Computed values

Formula	Space group	Case	experimental value	Theory	Remark	Result
nantokite (CuCl)	-	+1% uniaxial strain parallel to [001]	unstrained CuCl (F-43m): highest zone-centre phonon 166 cm⁻¹ (4.2 K, inelastic neutron scattering)	PBE+D4	without LO-TO splitting	ω$_{max}$(Γ) 163 cm-1
WNbMoC$_{3}$	P3m1	-	-	MACE-MPA-0 (machine-learned potential)	-	lowest optical phonon frequency at Γ (imaginary shown as negative) -74.79 cm-1
BeZnS2	P3m1	-	-	GLLB-SC	-	electron effective mass 0.47 m_e
Co$_{3}$VN	Pm$\bar{3}$m	+1% (001) biaxial strain	-	DFT-PBEsol	-	total magnetic moment per atom 0.9 Bohr magnetons per atom
Ca$_{2}$BaSb$_{2}$	P$\bar{3}$m1	-	-	GW (G0W0@PBE)	-	theoretical E$_{g}$ 1.8 eV
PbHgSTe	P3m1	-	-	MACE-MPA-0 (machine-learned potential)	-	mean atomic volume 37 Å3/atom
icosahedral boron arsenide (B$_{6}$As)	-	-	B6As (R-3m): smallest direct gap 3.46 eV (film, room-temperature spectroscopic ellipsometry)	hybrid DFT (HSE06)	-	theoretical direct band gap 3.467 eV
Sb$_{2}$STe$_{2}$	R3m	+1% (0001) biaxial strain	-	DFT (LDA)	-	theoretical direct band gap 0.222 eV
CeFeCoGe2	I-4m2	-1% biaxial strain in the (001) plane	-	DFT-PBEsol	-	mean atomic volume 16 Å3/atom
BaCa$_{3}$S	Pm$\bar{3}$m	-	-	PET-OMAD-S (machine-learned potential)	without LO-TO splitting	ω$_{max}$(Γ) 216 cm-1
TiZrCa$_{2}$O$_{6}$	I4/m	-	-	MACE-MPA-0 (machine-learned potential)	-	lowest optical phonon frequency at Γ (imaginary shown as negative) -147.0 cm-1
LiPSe$_{2}$	Cc	-	-	WC	doubtful: it includes the strain energy of another functional's geometry	formation enthalpy -0.5 eV per atom
rutile TiO$_{2}$	-	-	formation enthalpy -945 kJ/mol (rutile, 298.15 K)	WC	doubtful: it includes the strain energy of another functional's geometry	formation enthalpy -3.1 eV per atom
hexagonal Mg2Ni	P6222	-0.75% biaxial strain in the (10-10) plane	-	DFT-PBEsol	-	density of states N(E) averaged over approximately E$_{F}$ ± 0.4 eV 0.484 states/eV per atom; strain energy per atom 0.868 meV/atom; average in-plane normal stress (+ tensile, − compressive) -1.107 GPa
V$_{3}$LiK$_{2}$F$_{12}$	R$\bar{3}$m	-	-	PBE+U	-	formation enthalpy -3.2 eV per atom
Hf$_{2}$SrBaO$_{6}$	Pmm2	-	-	DFT (r2SCAN)	doubtful: it includes the strain energy of another functional's geometry	formation enthalpy -3.6 eV per atom
AlIn$_{4}$BN$_{6}$	P3m1	-	-	DFT-PBEsol	-	mean atomic volume 13 Å3/atom
NaNCO	R3m	-	volume 13.93 Å³/atom (diffraction)	DFT (r2SCAN)	-	mean atomic volume 14 Å3/atom
Cs3AgO	P63/mmc	-3% biaxial strain in the (10-10) plane	-	MACE-MPA-0+D3(BJ) (machine-learned potential)	-	mean atomic volume 36 Å3/atom
NiCl$_{2}$	-	freestanding sheet, -1.2% in-plane biaxial strain	-	DFT-PBEsol	-	⟨d$_{NN}$⟩ 2.347 Å; vertical height h between the lowest and highest atoms 2.616 Å; minimum first-shell distance around Ni 2.347 Å; longest Ni bond length in the first coordination shell 2.347 Å
gray Se	-	-	shear modulus 9 GPa, Young's modulus 23.4 GPa (trigonal, isotropic value calculated from elastic data), C11 19.8 GPa (single crystal), C12 7.1 GPa (hexagonal, single crystal, 300 K), C13 26.2 GPa (hexagonal, single crystal, 300 K), C33 74.1 GPa (hexagonal, single crystal, 300 K)	PET-MAD-S 1.6 (machine-learned potential)	-	shear modulus (VRH average) 4.49 GPa; Hill-averaged Young's modulus 11.22 GPa; stiffness matrix element C11 6.04 GPa; stiffness matrix element C12 1.99 GPa; stiffness matrix element C13 6.06 GPa; stiffness matrix element C33 59.15 GPa
Sc$_{4}$COCl$_{4}$	-	freestanding sheet, +1.5% in-plane biaxial strain	-	DFT-PBEsol	-	workfunction 4.4 eV
Ti$_{2}$SrBaO$_{6}$	Pm	uniaxial strain ∥ [100]: +3%, transverse dimensions constant	-	DFT-PBE	-	⟨d$_{NN}$⟩ 2.053 Å; minimum first-shell distance around Ti 1.834 Å; longest Ti bond length in the first coordination shell 2.329 Å
AlBiScLaO$_{6}$	R3	-3.6% uniaxial strain parallel to [1$\bar{1}$00]	-	LDA (VWN)	-	theoretical direct band gap 2.648 eV